Calculated properties

Formula & Space group & Case & observed & Theory & Remark & Result \\
\hline
Ti2ZrZn3 & P4/mmm & - & - & DFT (PBEsol) & without LO-TO splitting & maximum zone-center phonon frequency (no LO-TO splitting) 244 cm-1 \\
Li$_3$ClI$_2$ & Imm2 & -1.5% biaxial strain in the (001) plane & - & DFT (r2SCAN) & - & total (electronic + ionic) dielectric constant 5.0 \\
Ca$_8$Cu$_3$Ag & P422 & - & - & DFT (r2SCAN) & doubtful & density of states within about 0.4 eV of the Fermi energy 0.738 states/eV per atom \\
chalcopyrite-type ZnSnSb$_2$ & - & - & band gap 0.4 eV (chalcopyrite) & HISS & - & theoretical E$_g$ (direct) 0.906 eV \\
NbMo$_3$Se$_2$Te$_6$ & P3m1 & - & - & r2SCAN+rVV10 & - & magnetic moment per atom 0.07 Bohr magnetons per atom \\
PrFe$_2$ & Fd$\bar{3}$m & - & - & DFT (PBEsol) & doubtful & V/N 14.5 Å3/atom \\
RbHgBiCl$_6$ & P312 & - & - & MACE-MPA-0 (machine-learned potential) & - & elastic tensor component C$_{44}$ 3.44 GPa; highest zone-center phonon frequency of the computed cell 239.9 cm-1; Poisson's ratio from the Hill-averaged bulk and shear moduli 0.338; longitudinal wave speed c$_L$ in a polycrystal 2.073 km/s; polycrystalline shear wave velocity 1.026 km/s; Debye temperature (elastic) 103.9 K \\
GaScIn2N4 & Cm & +1% biaxial strain in the (100) plane & - & DFT (PBEsol) & - & theoretical VBM–CBM gap 1.00 eV \\
Y$_2$ScAlN$_4$ & R3m & - & - & PET-OMAD-S (machine-learned potential) & - & heat of formation -1.66 eV atom⁻¹ \\
Hf$_2$Pt$_2$GaSb & I$\bar{4}$2d & - & - & revPBE0 & - & theoretical E$_g$ (direct) 1.944 eV \\
AgAuIn$_2$S$_4$ & I$\bar{4}$ & - & - & DFT (r2SCAN) & doubtful: the gap is so narrow that the bands may be inverted & electron band mass 0.06 m₀ \\
K2MgBrClI2 & Immm & - & - & SevenNet-0 (machine-learned potential) & - & bulk elastic modulus 19 GPa \\
Ni$_6$HfAl & P$\bar{6}$m2 & - & - & TM & - & V/N 11.7 Å3/atom \\
Mg2STe & P3m1 & -2% uniaxial strain along [0001] & - & WC & - & theoretical E$_g$ (direct) 1.574 eV \\
Bi$_3$S$_3$Te$_2$ & I4/mmm & - & - & r2SCAN+D3(BJ) & - & V/N 26.8 Å3/atom \\
Cu2CdTiS4 & I-42m & -1.5% uniaxial strain along [100] & - & DFT (PBEsol) & doubtful & total (electronic + ionic) dielectric constant 14.7 \\
Li$_2$BaI$_4$ & C2/m & - & - & LC-ωPBE & - & Debye temperature (elastic) 93.58 K \\
MgZn$_3$S$_2$Te$_2$ & C2 & +1.6% uniaxial strain along [100] & - & hybrid DFT (HSE06) & - & minimum optical phonon frequency ω$_{min}$ at the Γ point (imaginary modes negative) 69.10 cm-1 \\
Ni$_2$CuSi & I4/mmm & - & - & RPA@r2SCAN & - & heat of formation -0.29 eV atom⁻¹ \\
SrPd$_2$GeP & I4mm & - & - & DFT (PBEsol) & - & V/N 18.2 Å3/atom \\
InGa$_2$B$_2$Sb$_5$ & R3m & - & - & DFT (PBEsol) & - & bulk elastic modulus 60 GPa \\
Ba$_2$IrO$_4$ & I4/mmm & +2.4% shear strain between [100] and [001] & Ba2IrO4 (I4/mmm): band gap 0.11 eV (film, 295 K, optical absorption edge) & DFT (PBEsol) & - & theoretical VBM–CBM gap 0.00 eV \\
La$_2$Pt$_2$Al & Immm & - & - & AM05 & - & density of states within about 0.2 eV of the Fermi energy 0.751 states/eV per atom \\
Ta$_2$Nb$_2$W$_4$B$_3$C & Cm & - & - & hybrid DFT (HSE06) & - & V/N 13.5 Å3/atom \\